Computed values

According to HSE06, VMgSiO₅ (space group Cc) has a theoretical ε(lowest unoccupied) − ε(highest occupied) of 2.950 eV and a maximum local spin moment of 0.809 Bohr magnetons.
At the PET-OMat-S (machine-learned potential) level, In₂Co₃O₈ (space group C2/m) shows a bulk modulus B0 of 165 GPa.
At the rev-vdW-DF2 level, an atomically thin sheet of MoWTe₃Se (remark: doubtful) shows a VBM depth below vacuum of 4.94 eV.
At the PBEsol level, Hf substituting for Ba in BaNiO3 (space group P63mc) (1 in 6) shows a total spin moment per cell of 2 Bohr magnetons and a maximum local spin moment of 0.474 Bohr magnetons.
According to r2SCAN+SOC, an AuPtCa₂(110) slab (space group P4/mmm) (t_film = 9.9 Å) has a theoretical energy band gap of 0.00 eV.
According to HLE16, PbMnBr4 (space group P2/m) has a net spin moment of 0.83 Bohr magnetons per atom.
According to PBEsol, a neutral C interstitial in Ta4CrFe3 (space group P4/mmm) (32-atom cell) has a density of states within about 0.4 eV of the Fermi energy of 0.824 states/eV per atom, a spin polarisation in the vicinity of the Fermi level of 24.02 %, a total spin moment per cell of 6.219 Bohr magnetons and a maximum local spin moment of 1.160 Bohr magnetons.
According to r2SCAN, Bi substituting for Ge in stannite Cu2HgGeS4 (space group I-42m) (1 in 4) has a lattice parameter a of 5.540 angstrom, a c-axis length of 10.73 angstrom, a mean distance between the dopant and its 4 nearest neighbours of 2.615 angstrom and a volumetric strain based on volume per atom of 3.421 %.
At the r2SCAN level, a NiPd₃Fe₄(010) slab (space group C2/m) (t_film = 6.8 Å) shows a surface energy γ of 2.04 J/m2.
According to PBEsol, an Al₅Cu₄Co(010) slab (space group C2/m) (t_film = 8.0 Å) has a theoretical energy band gap of 0.00 eV.
According to PBEsol, ordered KI₀.₇₅Cl₀.₂₅ (space group Pm3̄m) has an electron band mass of 0.35 m₀.
At the LDA+U level, NiO (space group Fm3̄m) (remark: not the ground state) shows a maximum local spin moment of 1.778 Bohr magnetons. In the lab, it shows an ordered moment of 1.77 μB (rocksalt (cubic), antiferromagnetic, for Ni).